Simulation summary

Formula & Space group & Case & measured & Method & Remark & Result \\
\hline
rhombohedral perovskite praseodymium orthoaluminate & - & - & - & r2SCAN+D4 & - & elastic stiffness coefficient c33 437 GPa; elastic stiffness coefficient c44 132 GPa; elastic stiffness coefficient c66 116 GPa \\
tetragonal Heusler Rh2FeSn & - & - & - & PET-OMATPES (a learned potential that was trained on r2SCAN), at its own relaxed structure and not DFT's & - & volume 15.0 Å³/atom \\
orthorhombic calcium zirconium trioxide & Pnma & - & volume = 12.87 Å³/atom (diffraction) & RPBE & - & volume 13.5 Å³/atom \\
corundum-type Co4Nb2O9 & - & - & volume = 10.93 Å³/atom (297 K, diffraction) & revPBE+D3 & D3 may have made this false & volume 10.8 Å³/atom \\
cubic silver(I) phosphate & - & on the r2SCAN structure & - & an optimally tuned hybrid with spin-orbit coupling & - & calculated lowest direct bandgap 3.36 eV \\
D022 VPt3 & - & - & a = 3.846, c = 7.796 Å & hybrid DFT (HSE06) & - & unit-cell edge length a 3.885 Å; c-axis lattice parameter 7.886 Å \\
RbPSe6 & Pca21 & - & - & B3LYP & it relaxed far from the starting structure & calculated bandgap 2.95 eV \\
Zn2Mo3O8 & P63mc & on the r2SCAN+U structure & band gap = 1.75 eV (polar hexagonal A2Mo3O8 (kamiokite type), single crystal, optical transmittance) & G0W0@r2SCAN & - & calculated bandgap 2.87 eV \\
Li2SO4·H2O & P21 & on the r2SCAN structure & - & r2SCAN0 & - & calculated lowest direct bandgap 8.81 eV \\
chalcopyrite silver gallium ditelluride & - & - & - & r2SCAN+D4 & without LO-TO splitting & highest phonon wavenumber at q = 0 (without LO–TO splitting) 204 1/cm \\
A15 Cr3Ga & - & - & formation enthalpy = -0.1223 eV/atom (powder, 298 K, direct synthesis calorimetry) & hybrid DFT (HSE06) & - & heat of formation -0.08 eV/atom \\
nickelphosphide (trinickel phosphide) & - & - & a = 8.948, c = 4.389 Å (Ni3P type, XRD) & vdW-DF-cx & - & unit-cell edge length a 8.871 Å; c-axis lattice parameter 4.337 Å \\
NaYbS2 & R-3m & - & a = 3.895, c = 19.831 Å (rhombohedral alpha-NaFeO2 delafossite, hexagonal setting, X-ray diffraction) & DFT (r2SCAN) & in a magnetic state that probably isn't this functional's lowest, since another run in it finds one of lower formation energy & unit-cell edge length a 3.966 Å; c-axis lattice parameter 19.724 Å \\
MoSi2-type OsAl2 & - & - & a = 3.162, c = 8.302 Å & DFT (r2SCAN) & - & unit-cell edge length a 3.154 Å; c-axis lattice parameter 8.304 Å \\
anti-NiAs-type chromium(I) hydride & - & - & - & vdW-DF3-opt2 & - & volume 6.6 Å³/atom \\
HfAu & P4/nmm & - & - & r2SCAN+D3 & - & volume 19.0 Å³/atom \\